First-principles data

1. hexagonal SnReS4 in P-6m2, ε_[1-100] = -3%, uniaxial: PBE+D3(BJ) length of lattice vector a 3.352 Å, unit cell dimension c 11.68 Å, theoretical density 6.185 g/cm³, average nearest-neighbor distance 2.474 Å, smallest first-neighbour distance of tin 2.547 Å, distance from Sn to its farthest first-shell neighbor 2.566 Å
2. rhombohedral Bi2SSeTe in R3m, +1% (0001) biaxial strain: PBE+D3(BJ) length of lattice vector a 4.213 Å, unit cell dimension c 28.34 Å, theoretical density 7.510 g/cm³, average nearest-neighbor distance 2.956 Å, smallest first-neighbour distance of sulfur 2.973 Å, distance from S to its farthest first-shell neighbor 3.012 Å
3. tetragonal MnCoPt3Ni3 in P-4m2: DFT-LDA length of lattice vector a 3.621 Å, unit cell dimension c 7.366 Å, theoretical density 15.05 g/cm³, average nearest-neighbor distance 2.542 Å, smallest first-neighbour distance of cobalt 2.560 Å, distance from Co to its farthest first-shell neighbor 2.639 Å
4. Ge3Si3N8 in Pm, -0.75% biaxial strain in the (100) plane: GGA-PBEsol length of lattice vector a 7.847 Å, lattice parameter b 2.973 Å, unit cell dimension c 7.773 Å, theoretical density 4.348 g/cm³, average nearest-neighbor distance 1.759 Å, smallest first-neighbour distance of germanium 1.802 Å
5. orthorhombic Ni3BAs in Cmcm: GGA-PBE length of lattice vector a 3.058 Å, lattice parameter b 9.403 Å, unit cell dimension c 7.825 Å
6. monoclinic NiAl7 in C2/m: GGA-PBEsol length of lattice vector a 17.91 Å, lattice parameter b 2.822 Å, unit cell dimension c 4.769 Å, theoretical density 3.421 g/cm³, average nearest-neighbor distance 2.665 Å, β (conventional cell) 94.37 deg
7. orthorhombic SiC in Amm2, +2% (001) biaxial strain: GGA-PBEsol length of lattice vector a 3.149 Å, lattice parameter b 6.412 Å, unit cell dimension c 8.853 Å, theoretical density 2.980 g/cm³, average nearest-neighbor distance 1.804 Å, smallest first-neighbour distance of carbon 1.654 Å; vs observed: unstrained SiC (moissanite (hexagonal), P63mc): density = 3.2 g/cm³
8. orthorhombic WMo2ReS8 in Pmm2, ε_[010] = +1.2%, uniaxial: rev-vdW-DF2 length of lattice vector a 3.152 Å, lattice parameter b 12.48 Å, unit cell dimension c 5.488 Å, theoretical density 6.296 g/cm³, average nearest-neighbor distance 2.404 Å, smallest first-neighbour distance of tungsten 2.411 Å
9. trigonal NbMo3S7Se in P3m1: PBE+D3(BJ) length of lattice vector a 3.201 Å, unit cell dimension c 24.13 Å, theoretical density 5.304 g/cm³, average nearest-neighbor distance 2.426 Å, smallest first-neighbour distance of niobium 2.443 Å, distance from Nb to its farthest first-shell neighbor 2.445 Å
10. Li2AgF4 in Cmmm: GGA-PBE length of lattice vector a 6.180 Å, lattice parameter b 8.674 Å, unit cell dimension c 3.306 Å, theoretical density 3.706 g/cm³, average nearest-neighbor distance 1.927 Å
11. Hf2SSe2Te in P3m1, -1.2% biaxial strain in the (0001) plane: PBE+D3(BJ) length of lattice vector a 3.666 Å, unit cell dimension c 12.40 Å, theoretical density 7.760 g/cm³, average nearest-neighbor distance 2.649 Å, smallest first-neighbour distance of tellurium 2.868 Å, distance from Te to its farthest first-shell neighbor 2.868 Å
12. rhombohedral Y2CoAgBi2 in R3m, +1% (0001) biaxial strain: GGA-PBEsol length of lattice vector a 4.691 Å, unit cell dimension c 22.52 Å, theoretical density 8.854 g/cm³, average nearest-neighbor distance 2.744 Å, smallest first-neighbour distance of silver 2.918 Å, distance from Ag to its farthest first-shell neighbor 2.970 Å
13. rhombohedral Zn2PI in R3m: GGA-PBEsol length of lattice vector a 4.030 Å, unit cell dimension c 21.43 Å, theoretical density 4.772 g/cm³, average nearest-neighbor distance 2.393 Å, smallest first-neighbour distance of zinc 2.248 Å, distance from Zn to its farthest first-shell neighbor 2.328 Å
14. tetragonal Ba2FeNbO6 in P4/mmm: GGA-PBE length of lattice vector a 4.038 Å, unit cell dimension c 8.442 Å, theoretical density 6.265 g/cm³, average nearest-neighbor distance 2.160 Å
15. monoclinic ordered Ge0.75Si0.25O2 in C2/m: r2SCAN meta-GGA length of lattice vector a 8.696 Å, lattice parameter b 5.657 Å, unit cell dimension c 4.362 Å, theoretical density 5.788 g/cm³, average nearest-neighbor distance 1.823 Å, β (conventional cell) 90.18 deg
16. hexagonal MoSSe in P63mc: PBE+D3(BJ) length of lattice vector a 3.212 Å, unit cell dimension c 12.37 Å, theoretical density 6.222 g/cm³, average nearest-neighbor distance 2.444 Å
17. orthorhombic Ti2HfCN2 in Immm, under 12 GPa pressure: GGA-PBE length of lattice vector a 3.053 Å, lattice parameter b 4.368 Å, unit cell dimension c 9.137 Å, theoretical density 8.566 g/cm³, average nearest-neighbor distance 2.148 Å, smallest first-neighbour distance of titanium 2.137 Å
18. GdNiGe in Pnma: PBE+U length of lattice vector a 7.051 Å, lattice parameter b 4.277 Å, unit cell dimension c 7.303 Å
19. monoclinic ordered Ga0.5Al0.5P0.25As0.75 in Cm: GGA-PBE length of lattice vector a 13.32 Å, lattice parameter b 4.019 Å, unit cell dimension c 6.960 Å, theoretical density 4.066 g/cm³, average nearest-neighbor distance 2.435 Å, β (conventional cell) 100.0 deg
20. monoclinic ordered Si0.5Ge0.5 in Cm: GGA-PBEsol length of lattice vector a 14.56 Å, lattice parameter b 3.906 Å, unit cell dimension c 6.755 Å, theoretical density 3.932 g/cm³, average nearest-neighbor distance 2.378 Å, β (conventional cell) 117.6 deg
21. PtPd2NiSi4 in Pm, +1.5% biaxial strain in the (001) plane: GGA-PBEsol length of lattice vector a 5.525 Å, lattice parameter b 3.517 Å, unit cell dimension c 5.840 Å, theoretical density 8.473 g/cm³, average nearest-neighbor distance 2.375 Å, smallest first-neighbour distance of nickel 2.344 Å
22. monoclinic ordered InTe0.125S0.125Se0.75 in Cm, -0.8% (100) biaxial strain: r2SCAN+D3(BJ) length of lattice vector a 34.89 Å, lattice parameter b 4.009 Å, unit cell dimension c 6.932 Å, theoretical density 5.423 g/cm³, average nearest-neighbor distance 2.628 Å, smallest first-neighbour distance of indium 2.543 Å
23. WMoN2 in P3m1, -1.5% biaxial strain in the (0001) plane: GGA-PBE length of lattice vector a 2.818 Å, unit cell dimension c 11.62 Å, theoretical density 12.79 g/cm³, average nearest-neighbor distance 2.154 Å, smallest first-neighbour distance of nitrogen 2.128 Å, distance from N to its farthest first-shell neighbor 2.246 Å
24. tetragonal ordered Ba0.8Sr0.2O in I4/mmm: GGA-PBE length of lattice vector a 3.922 Å, unit cell dimension c 27.73 Å, theoretical density 5.584 g/cm³, average nearest-neighbor distance 2.684 Å
25. Pb2TiRuO6 in Pmm2: GGA-PBE length of lattice vector a 3.955 Å, lattice parameter b 8.020 Å, unit cell dimension c 3.992 Å, theoretical density 8.647 g/cm³, average nearest-neighbor distance 2.067 Å, smallest first-neighbour distance of lead 2.568 Å
26. hexagonal CeNi5 in P6/mmm, at 12 GPa, starting from the P6/mmm structure: GGA-PBEsol length of lattice vector a 4.709 Å, unit cell dimension c 3.865 Å, theoretical density 9.702 g/cm³, average nearest-neighbor distance 2.418 Å, shortest Ni nearest-neighbor distance 2.354 Å; vs observed: CeNi5 (CaCu5 type, P6/mmm) at ambient pressure: density = 8.75 g/cm³ (X-ray density from lattice constants); CeNi5 (P6/mmm) at ambient pressure: a = 4.878, c = 4.006 Å (experimental value quoted from Buschow)
27. monoclinic Ta3Nb4VN8 in Cm, -1.2% (001) biaxial strain: r2SCAN meta-GGA length of lattice vector a 16.04 Å, lattice parameter b 2.893 Å, unit cell dimension c 7.653 Å, theoretical density 10.78 g/cm³, average nearest-neighbor distance 2.171 Å, smallest first-neighbour distance of tantalum 2.163 Å
28. monoclinic ordered Sn1.5Ge0.5SiN4 in Pm, +1.5% (010) biaxial strain: GGA-PBEsol length of lattice vector a 8.371 Å, lattice parameter b 3.159 Å, unit cell dimension c 8.428 Å, theoretical density 5.072 g/cm³, average nearest-neighbor distance 1.852 Å, smallest first-neighbour distance of nitrogen 1.749 Å
29. orthorhombic Ta2W2C3N in Fmm2: GGA-PBE length of lattice vector a 5.735 Å, lattice parameter b 5.926 Å, unit cell dimension c 10.27 Å, theoretical density 14.84 g/cm³, average nearest-neighbor distance 2.213 Å, smallest first-neighbour distance of nitrogen 2.233 Å
30. Hf2Ti5N7 in Immm: GGA-PBEsol length of lattice vector a 3.041 Å, lattice parameter b 4.312 Å, unit cell dimension c 21.24 Å, theoretical density 8.279 g/cm³, average nearest-neighbor distance 2.122 Å, smallest first-neighbour distance of hafnium 2.156 Å
31. trigonal ordered ZrS0.25Se1.5Te0.25 in P3m1, +0.5% (0001) biaxial strain: PBE+D3(BJ) length of lattice vector a 3.751 Å, unit cell dimension c 24.30 Å, theoretical density 5.599 g/cm³, average nearest-neighbor distance 2.683 Å, smallest first-neighbour distance of sulfur 2.564 Å, distance from S to its farthest first-shell neighbor 2.564 Å
32. rhombohedral Al5BN6 in R3: GGA-PBEsol length of lattice vector a 5.244 Å, unit cell dimension c 14.52 Å, theoretical density 3.310 g/cm³, average nearest-neighbor distance 1.760 Å, smallest first-neighbour distance of boron 1.642 Å, distance from B to its farthest first-shell neighbor 1.649 Å